Simulation summary

MACE-MPA-0 (machine-learned potential) gives hexagonal close-packed Ru (-1.2% isotropic strain within the (11-20) plane) a lowest optical-branch frequency at the BZ center (negative for an imaginary mode) of 189.0 cm⁻¹.
PBE0 gives stannite Cu2ZnGeS4 (at p = 4 GPa) a theoretical bandgap energy of 2.57 eV. Measurements on Cu2ZnGeS4 (stannite, I-42m) at ambient pressure find a band gap of 2.25 eV (300 K, direct).
DFT (PBEsol) predicts that L12 NiAu3 (+3% uniaxial strain parallel to [110]) has an atomic volume of 15.7 Å^3/atom.
DFT (PBE) gives Ba2ZrTiO6 (Amm2) ((001) in-plane biaxial strain of +3%, no out-of-plane cell relaxation) an average electron effective mass of 1.24 m_e.
DFT (PBE) gives B1 NdS (remark: without LO-TO splitting) a maximum zone-center phonon frequency (no LO-TO splitting) of 242 cm⁻¹.
HSE06 hybrid DFT gives KInHf2O6 (P4/mmm) a theoretical minimum direct band gap of 1.759 eV.
DFT (PBEsol) predicts that wurtzite MgTe (P63mc) (+1% uniaxial strain parallel to [1-100]) (remark: without LO-TO splitting) has a maximum zone-center phonon frequency (no LO-TO splitting) of 260 cm⁻¹.
vdW-DF-cx predicts that AlCu (R-3m) has an atomic volume of 13.5 Å^3/atom. In experiments on AlCu (C2/m), the volume is 14.03 Å³/atom (diffraction).
HSEsol predicts that chalcopyrite ZnSnP2 (I-42d) has a theoretical minimum direct band gap of 1.627 eV. Experiment gives ZnSnP2 (I-42d) a band gap of 1.45 eV (chalcopyrite, 300 K, direct, undoped).
DFT (PBE) gives ZrSn3O8 (Fmm2) (at p = 3 GPa) a theoretical minimum direct band gap of 2.942 eV.
DFT-LDA gives Ca2BiTaO6 (I4/m) an atomic volume of 13.5 Å^3/atom.
r2SCAN meta-GGA gives Ni (Fm-3m) an electronic DOS g(E_F) of 1.338 states/eV per atom, a Fermi velocity averaged over the Fermi surface of 3.505 10⁵ m/s, a spin polarization P close to the Fermi level of -78.59 % and a max. atomic spin moment m_s of 0.764 μ_B. In experiments on it, the ordered moment is 0.6 μB (for Ni, reduced to saturation at 0 K).
DFT (PBE) predicts that AlTaO4 (Cmmm) (+2% isotropic strain within the (100) plane) has an a of 6.417 Å, a lattice parameter b of 6.721 Å, a length of lattice vector c of 3.064 Å, a crystal density of 6.833 g/cm3, a mean nearest-neighbour distance of 1.985 Å and a shortest Al–neighbor distance in the first coordination shell of 1.959 Å. Measurements on unstrained AlTaO4 (alumotantite, Pbcn) find a density of 7.47 g/cm³.
r2SCAN meta-GGA gives SnGe3O7 (C2) an average nearest-neighbor distance at the 4-coordinate Sn site of 2.347 Å.
DFT (PBEsol) gives HfAu2 (I4/mmm) an atomic volume of 17.9 Å^3/atom.
r²SCAN+D3(BJ) gives NbOBr3 (C2/m) (at the lattice parameters of PaOBr3) a directional harmonic mean hole mass ⟨1/m_h*⟩⁻¹ of 3.855 m_e.
DFT (PBE) gives GaBi (F-43m) (on the lattice of GaSb) (remark: doubtful) a density of states within about 0.2 eV of the Fermi energy of 0.078 states/eV per atom.
DFT-LDA gives B1 CdS a G_VRH of 39.70 GPa, a Young's modulus (Voigt–Reuss–Hill average) of 104.2 GPa, an elastic constant C11 of 156.7 GPa, an elastic constant C12 of 60.30 GPa, an elastic constant C44 of 34.86 GPa and a Hill-averaged Poisson ratio of 0.312. Experimentally, CdS (P63mc) has a Poisson's ratio of 0.364 (isotropic average of measured elastic constants). Experimentally, CdS (hexagonal, P63mc) has a shear modulus of 15 GPa (polycrystal, 293 K) and a Young's modulus of 42 GPa (293 K, polycrystal average from single-crystal data).
DFT (PBE) predicts that CdV2P4O14 (P-1) has an a of 4.863 Å, a lattice parameter b of 7.042 Å, a length of lattice vector c of 7.924 Å, a crystal density of 3.587 g/cm3 and a mean nearest-neighbour distance of 1.611 Å. As measured, it has a = 4.783, b = 6.97, c = 7.764 Å (crystal structure refinement, on the paper's own axes).
vdW-DF-cx predicts that LaSc2RuO6 (R3) (+6.75% shear strain between [0001] and [1-100]) has a max. atomic spin moment m_s of 0.756 μ_B.
r²SCAN+rVV10 gives PtS2 (P-3m1) (remark: doubtful: it relaxed to a cell whose proportions differ from the given one's by over 8%) an atomic volume of 18.7 Å^3/atom. Measurements on it find a volume of 18.26 Å³/atom (diffraction).
PBE+D3(BJ) gives TiVS4 (P-3m1) an atomic volume of 17.0 Å^3/atom.
DFT (PBEsol) gives Cs3BrI2 (C2/m) a shortest Br–neighbor distance in the first coordination shell of 3.716 Å and a longest Br–neighbour distance in the first coordination sphere of 3.827 Å.
DFT (PBE) predicts that rhombohedral LaAlO3 (R-3c) (+0.8% isotropic strain within the (0001) plane) (remark: doubtful) has a directional harmonic mean hole mass ⟨1/m_h*⟩⁻¹ of 1.112 m_e.